Computed values

HSE06 hybrid DFT gives AgNbTa [P4/nmm, No. 129] a theoretical bandgap energy of 0.00 eV.
TPSS gives Ba2Cu [P-3m1] a theoretical bandgap energy of 0.00 eV.
PBE0 predicts that Cd2Hg2SSeTe2 [Cmm2] has a theoretical bandgap energy of 1.18 eV.
HSE06 hybrid DFT gives K2PdO2 [Cmc21] a theoretical bandgap energy of 3.30 eV.
HSE06 hybrid DFT gives Ga5AlAs4Sb2 [Pmm2] (on the lattice of Ga5AlP4Sb2) a theoretical bandgap energy of 1.06 eV.
DD-r2SCANH predicts that LuLiTe₂ [P3m1, No. 156] has a theoretical bandgap energy of 2.25 eV.
HISS gives In₂Ti₆P [P6̄2m, No. 189] a theoretical bandgap energy of 0.00 eV.
HSE06 hybrid DFT gives Y₂CN₂O₂ [P3̄m1, No. 164] (shear strain of +2.25% between the [112̄0] and [11̄00] directions) a theoretical bandgap energy of 5.20 eV.
r2SCAN0 predicts that ordered Mg₀.₂Zn₀.₈Te₀.₆Se₀.₄ [P1, No. 1] has a theoretical bandgap energy of 3.32 eV.
HSE06 hybrid DFT gives In₄N₂AsSb [Pmm2, No. 25] a theoretical bandgap energy of 0.00 eV.
WC gives AlIrTiMg [F4̄3m, No. 216] a theoretical bandgap energy of 0.89 eV.
HSE06 hybrid DFT predicts that ordered Sr₀.₅Ca₀.₅Al [Amm2, No. 38] has a theoretical bandgap energy of 0.00 eV.
HSE12+SOC predicts that ZrCs₂Cl₆ [P3̄m1, No. 164] (uniaxial [11̄00] strain of +1%) has a theoretical bandgap energy of 5.47 eV. Experiment gives ZrCs2Cl6 (Fm-3m) an optical gap of 4.77 eV (nanostructure, UV-visible absorption onset).
HSE06 hybrid DFT predicts that In₂CuAgS₄ [I4̄, No. 82] has a theoretical bandgap energy of 1.25 eV.
HSE06 hybrid DFT gives C15 Co₂Ti a theoretical bandgap energy of 0.00 eV.
HSEsol gives Cu₂YLaO₆ [R32, No. 155] a theoretical bandgap energy of 0.00 eV.
HISS gives ScAgGa [P-6m2] (-0.75% uniaxial strain along [1-100]) a theoretical bandgap energy of 0.00 eV.
DFT (PBEsol) gives V₂TiSiC₄ [Pmm2, No. 25] a theoretical bandgap energy of 0.00 eV.
HSE06 hybrid DFT gives InNiSb [F-43m] a theoretical bandgap energy of 0.00 eV.
DFT (PBEsol) gives Zn₃La₂ [P3̄m1, No. 164] a theoretical bandgap energy of 0.00 eV.
r2SCAN meta-GGA predicts that Al₅Rh₄Ru [P4/mmm, No. 123] (fixed RuCo₄Al₅ cell) has a theoretical bandgap energy of 0.00 eV.
mBEEF gives Sr2CdSb2 [Cmc21] a theoretical bandgap energy of 1.01 eV.
HSE06 hybrid DFT gives B2AlInPAs3 [Cm] a theoretical bandgap energy of 0.72 eV.
rev-vdW-DF2 gives PbSb2O6-type CaSb₂O₆ (-3% biaxial strain parallel to (0001)) a theoretical bandgap energy of 3.25 eV. Experimentally, unstrained CaSb2O6 (layered structure, P-31m) has a band gap of 3.6 eV.
HSEsol+SOC predicts that 2H-TaS₂ (uniaxial [11̄00] strain of -1.5%) has a theoretical bandgap energy of 0.00 eV.
HSE06 hybrid DFT gives AgMgSc₄ [P4/mmm, No. 123] a theoretical bandgap energy of 0.00 eV.
HSE06 hybrid DFT gives ordered Mg₀.₅Zn₀.₅KF₃ [Fm3̄m, No. 225] a theoretical bandgap energy of 8.18 eV.
HSEsol+SOC gives Ge3Sn11 [R3m] a theoretical bandgap energy of 0.00 eV.
HSE06 hybrid DFT gives pyrite-type SiN₂ (uniaxial [110] strain of +1%) a theoretical bandgap energy of 6.64 eV.
DFT (PBEsol) gives ZrCdAg₂S₄ [I4̄2m, No. 121] (-1.5% biaxial strain parallel to (100)) a theoretical bandgap energy of 1.24 eV.
SCAN0 gives In3GaAsSb3 [Pm] a theoretical bandgap energy of 0.60 eV.
DFT (PBEsol) gives V3MoRu2 [P4/mmm] a theoretical bandgap energy of 0.00 eV.